| Compound | Space group | Case | Theory | Calculated bandgap [eV] | experiment |
|---|---|---|---|---|---|
| BaBrI | P-62m | - | HSE06 | 4.4 | BaBrI (Pnma): band gap = 5.58 eV (measured exciton peak) |
| S3SnSr2(110) surface | C2/c | 10.8 Å thick | r²SCAN | 2.4 | - |